Simulation summary

Fe2SnGe (P4/mmm); vdW-DF3-opt1; DOS near E_F (about ±0.2 eV): 0.631 states/eV per atom; G_Hill: 52.83 GPa; Hill-averaged Young's modulus: 144.4 GPa; single-crystal elastic constant C11: 246.9 GPa; single-crystal elastic constant C12: 172.2 GPa; single-crystal elastic constant C13: 121.4 GPa
SrS (#194); r²SCAN (remark: without LO-TO splitting); top zone-centre optical mode: 253 cm-1
NaYSSe (#160); GGA-PBEsol; frequency of the lowest Γ-point optical mode (negative values denote imaginary frequencies): 123.7 cm-1; mean clamped-ion dielectric constant: 5.834; long-wavelength index of refraction (isotropic average): 2.416; birefringence Δn (n_e − n_o): -0.343
La3Sn (#139); GGA-PBEsol; elastic-constant Debye temperature T_D: 194.9 K
Li2TeO3 (P321); r²SCAN; frequency of the lowest Γ-point optical mode (negative values denote imaginary frequencies): -252.3 cm-1; mean clamped-ion dielectric constant: 3.387; long-wavelength index of refraction (isotropic average): 1.841; birefringence Δn (n_e − n_o): -0.129
BaSrZnWO6 (#216); DFT-LDA (remark: without LO-TO splitting); top zone-centre optical mode: 864 cm-1
Rb2CaZnF6 (Fm-3m), on the lattice of Rb2CaCdF6; HSE; theoretical direct gap E_g,dir: 7.879 eV
VPbO2 (#166), uniaxial strain ε = +1% along [11-20]; GGA-PBEsol; V/N: 14 Å^3/atom
HfAu4Zn3 (#123); PET-OMAD-S (machine-learned potential); V/N: 16 Å^3/atom
Hf3Bi (Pm-3n); DFT-LDA; heat of formation: -0.1 eV/atom
In4Al3GaO12 (#2); r²SCAN+rVV10; V/N: 10 Å^3/atom
CdBiO2I (#107); r²SCAN; V/N: 21 Å^3/atom
CaMg5N2Bi2 (#139); MVS; directionally averaged hole effective mass (harmonic mean): 0.208 m_0
LaRu2Ge2 (#139), in the LaCo2Ge2 lattice; r²SCAN; DOS near E_F (about ±0.2 eV): 0.548 states/eV per atom
Ni2PtAl3 (Cmmm); GGA-PBEsol; theoretical bandgap energy: 0.0 eV
VW3CN3 (Amm2); r²SCAN; DOS near E_F (about ±0.2 eV): 0.408 states/eV per atom
Ca2Ni3Sn (#166); SevenNet-l3i5 (machine-learned potential); G_Hill: 32.09 GPa; Hill-averaged Young's modulus: 85.02 GPa; single-crystal elastic constant C11: 121.3 GPa; single-crystal elastic constant C12: 51.22 GPa; single-crystal elastic constant C13: 60.85 GPa; single-crystal elastic constant C33: 142.7 GPa
wurtzite InP (#186), applied [11-20]–[0001] shear of +1.5%; r²SCAN; theoretical bandgap energy: 1.1 eV [observed: InP (P63mc): band gap 1.42 eV (nanostructure, 300 K, photoluminescence)]
Hf4RuCo (#97); PET-OMat-S (machine-learned potential); G_Hill: 15.14 GPa; Hill-averaged Young's modulus: 43.67 GPa; single-crystal elastic constant C11: 177.5 GPa; single-crystal elastic constant C12: 142.8 GPa; single-crystal elastic constant C13: 93.13 GPa; single-crystal elastic constant C33: 150.8 GPa
MoPt (#51), (010) in-plane biaxial strain of -2.4%, no out-of-plane cell relaxation; MS-PBEl; DOS near E_F (about ±0.2 eV): 0.665 states/eV per atom; mean carrier speed at the Fermi energy: 3.871 10⁵ m/s; E_strain: 44.30 meV/atom; mean in-plane normal stress in the tension-positive convention: -20.63 GPa
wolframite-type GaTaO4 (#13); MACE-MPA-0 (machine-learned potential); V/N: 11 Å^3/atom
Pd9InSb2 (#164), applied [0001]–[1-100] shear of +6.75%; DFT-LDA; DOS near E_F (about ±0.4 eV): 0.378 states/eV per atom; E_strain: 11.30 meV/atom; shearing stress (τ): 3.267 GPa
CsRbSn2F6 (#6), in the CsRbGe2F6 lattice; GW (G0W0@r²SCAN); theoretical bandgap energy: 4.1 eV
Zr2AgAl (#65); HSE; V/N: 19 Å^3/atom